Simulation summary

CoNi3Cu2 in P3m1 was studied in HSEsol, where its atomic volume equals 10.9 A^3/atom.
Rh2Cu3 in R-3m was studied in DFT (r2SCAN), where its total magnetic moment per atom equals 0.40 μB/atom.
Within hybrid DFT (HSE06), BaMn2Sb2 in I4/mmm (remark: not the ground state; doubtful: it relaxed to a cell whose proportions differ from the given one's by over 8%) is found to have a density of states N(E) averaged over approximately E_F ± 0.2 eV of 0.133 states/eV per atom, a spin polarization ratio near the Fermi energy of -15.15 % and a maximum local spin moment of 4.642 μB. In experiments on it, the ordered moment is 3.83 μB (tetragonal ThCr2Si2-type, single crystal, for Mn, 6 K, single-crystal neutron diffraction).
WPdNi4 in F-43m was studied in DFT-PBEsol, where its formation energy equals -0.10 eV/atom.
Within HSE06+D3, 3R-WS2 is found to have an a-axis lattice constant of 3.144 angstrom, a c of 18.92 angstrom, a crystal density of 7.623 g/cm3, a mean nearest-neighbour (NN) spacing of 2.391 angstrom, a distance from sulfur to the closest atom in its first coordination shell of 2.391 angstrom and a longest S bond length in the first coordination shell of 2.391 angstrom. In experiments on it, a = 3.16, c = 18.45 Å (3R) and the density is 7.73 g/cm³ (3R).
HgZn2SSe2 in Cm was studied in r2SCAN+D3(BJ)-ATM, where its hole effective mass m_h* harmonically averaged over directions equals 0.252 mₑ.
hexagonal close-packed Ti ([1-100] axis strained uniaxially by -2.4%) was studied in DFT (r2SCAN), where its resistivity ρ at 300 K equals 49.2 uOhm cm. As measured, unstrained Ti (hcp, P63/mmc) has a resistivity of 43.5 μΩ cm (298 K).
In2GaSbAs2 in I-4m2 was studied in DFT (r2SCAN), where its theoretical band gap E_g equals 0.00 eV.